According to PBEsol, a Hf atom occupying an In lattice site (Hf_In) (site 1 of 2) in InGaP2 (Cm) (11.1% Hf doping) has a lattice constant a of 6.925 Å, a lattice constant b of 12.05 Å, a lattice constant c of 6.897 Å, a mean distance from the doped site to its 4 nearest neighbours of 2.495 Å and a change in volume per atom of 0.407 %.
According to RPBE, the baddeleyite-type TiO2 (010) surface (film 9.7 angstroms in thickness) has an electron affinity of 1.71 eV. Experimentally, TiO2 (phase not stated) has an electron affinity of 4.1 eV.
At the HSE06@PBE level, the fluorite-type SrF2 (110) surface (film 4.1 angstroms in thickness) shows a calculated smallest direct gap of 7.766 eV.
At the r²SCAN level, the (11-20) surface of CsSbF6 (R-3) (3.8 Å film) shows a calculated band gap of 6.50 eV.
At the PBE+D3(BJ) level, a sheet of ZrS2 (P63/mmc) (2 layers) shows an ionization potential of 6.55 eV. In experiments on ZrS2 (P-3m1), the ionisation energy is 6.9 eV (single crystal, (001) face, photoemission threshold).
At the r²SCAN level, In3PAs2 (I-4m2) shows a volume of 27.6 Å³/atom.
According to PBEsol, a Si atom occupying a N lattice site (Si_N) (site 6 of 6) in Ga5AlN6 (P3m1) (16.7% Si doping) has a lattice constant a of 3.206 Å, a lattice constant c of 16.70 Å, a mean distance from the doped site to its 4 nearest neighbours of 2.370 Å and a change in volume per atom of 10.49 %.
According to WC, a Sb atom occupying a Te lattice site (Sb_Te) (7-fold site) in Na6MnTe4 (P63mc) (6.25% Sb doping) has a net spin moment of the cell of 19 μB and a largest spin moment on one atom of 4.453 μB.
At the HSE06@PBE level, an isolated sheet of GaS (P-6m2) (2-layer slab) shows a calculated smallest direct gap of 3.015 eV. In experiments on bulk GaS (P63/mmc), the smallest direct gap is 2.92 eV (modulated reflectance at room temperature).
According to SevenNet-0 (machine-learned potential), a neutral interstitial Li atom (Li_i) in MgSiAs2 (R-3m) (52-atom supercell, referenced to the pure elements) has a formation energy of 0.31 eV.
At the PBE level, a neutral Al vacancy (V_Al) (site 3 of 3) in Al3Ta3N8 (Pm) (cell size N_atoms = 42) shows a net spin moment of the cell of 3 μB and a largest spin moment on one atom of 0.483 μB.
According to PBE+D3(BJ), P (Cmce) has a lattice constant a of 3.317 Å, a lattice constant b of 10.19 Å and a lattice constant c of 4.182 Å. Experiment gives it a = 3.31 Å (A17, 293 K, on the paper's own axes).
According to r²SCAN, neutral Te on the In site (Te_In) in InGaTe2 (R-3m) (cell size N_atoms = 28) has a density of states within about 0.4 eV of the Fermi level of 0.406 states/eV per atom.
At the PBEsol level, Ta4N5 (I4/m) shows a volume of 11.0 Å³/atom.
At the PBEsol level, a neutral Ti-on-Nb antisite in TiNbO4 (Pmma) (24-atom cell) shows a density of states within about 0.4 eV of the Fermi level of 0.572 states/eV per atom.
At the LDA level, a neutral Ga vacancy (V_Ga) (site 1 of 4) in Ga4Se3S (Imm2) (cell size N_atoms = 32) (remark: doubtful) shows a net spin moment of the cell of 0.389 μB and a largest spin moment on one atom of 0.095 μB.
At the PW91 level, the α-NaFeO2-type SrHfN2 (11-20) surface (film 9.9 angstroms in thickness) (remark: doubtful: it includes the strain energy of another functional's geometry) shows a surface energy of 1.41 J/m2.
According to rVV10, an As atom occupying a S lattice site (As_S) (next to 3 W) in WMoS4 (P-6m2) (site fraction 1/16) has a substitution energy of 2.14 eV.
According to LAK, a neutral Sb vacancy (V_Sb) (site 2 of 2) in Al4AsSb3 (I-42m) (32-atom supercell, referenced to the pure elements) (remark: doubtful: it includes the strain energy of another functional's geometry) has a formation energy of 3.93 eV.
At the r²SCAN level, In5Al2GaTe8 (C2) shows a mean distance from Ga to its 4 nearest neighbours of 3.174 Å and a mean distance from Al to its 4 nearest neighbours of 2.654 Å.
According to PBE, SnSe2 (I-42d) has a formation energy of -0.31 eV/atom. Measurements on SnSe2 (P-3m1) find a formation enthalpy of -124.7 kJ/mol, or -0.4308 eV/atom (298 K).
According to vdW-DF-C09, an isolated sheet of ScBiSb2Se3Te3 (Pm) (1L nanosheet) (remark: doubtful) has an electron affinity of 4.70 eV.
According to PBEsol, a Hf atom occupying an Y lattice site (Hf_Y) in YLuF6 (P2/m) (site fraction 1/4) (remark: doubtful) has a calculated widest gap near the Fermi level of 7.062 eV.
At the LDA level, the HfTiC2 (11-20) surface (R-3m) (film 9.4 angstroms in thickness) shows a work function of 3.92 eV.
At the PBE0@PBE level, an In atom occupying a Ga lattice site (In_Ga) in GaAl2N3 (Cmc21) (site fraction 1/4) shows a calculated gap between filled and empty levels of 4.486 eV.
At the MS2 level, neutral Se on the In site (Se_In) (site 5 of 5) in In5Ga3Se5S3 (P1) (cell size N_atoms = 32) shows a net spin moment of the cell of 1 μB and a largest spin moment on one atom of 0.358 μB.
According to PBE, Hf2SnSiO8 (I-4m2) has an electron effective mass of 0.55 m_e.
According to HSE06, a (001) film of Sc2SnO5 (about 10 Å thick (on the ordered crystal's own axes)) has a calculated band gap of 4.80 eV.
At the r2SCAN+rVV10 level, the Heusler MnNi2Sb (110) surface (Fm-3m) (film 4.2 angstroms in thickness) (remark: doubtful: it includes the strain energy of another functional's geometry) shows a surface energy of 1.24 J/m2.
According to PBE+D3(BJ), a sheet of Bi3SbTe6 (Cm) (1 layer) has a mean distance to the nearest neighbour of 3.051 Å, a height between the outermost atoms of 7.554 Å, a lattice constant a of 4.311 Å and a lattice constant b of 7.482 Å.
At the PBEsol level, the HfTiO4 (001) surface (P21) (film 5.1 angstroms in thickness) shows a calculated band gap of 2.85 eV. As measured, HfTiO4 (orthorhombic, Pbcn) has an optical gap of 3.42 eV (film, annealed, indirect allowed transition, XPS Hf:Ti 0.38:0.62, optical absorption).
At the PBE+D3(BJ) level, a sheet of GeCr2SiTe6 (R3) (4 layers) shows an electron affinity of 4.58 eV.